Simulation summary

Crystal & Space group & Theory & V/N [Å³ per atom] & observed \\
\hline
Bi$_{2}$Mo$_{2}$O$_{9}$ & P2$_{1}$/c & vdW-DF2 & 16.1 & volume = 14.81 Å³/atom (diffraction) \\
zinc-blende HgSe & F-43m & MACE-MPA-0 (a learned potential that was trained on PBE), at its own relaxed structure and not DFT's & 31.1 & volume = 28.15 Å³/atom (diffraction) \\
1T-TiTe2 & P-3m1 & PBE0 & 29.2 & volume = 26.76 Å³/atom (diffraction) \\
CaNb2O6 & Pbcn & r2SCAN & 12.6 & volume = 12.41 Å³/atom (diffraction) \\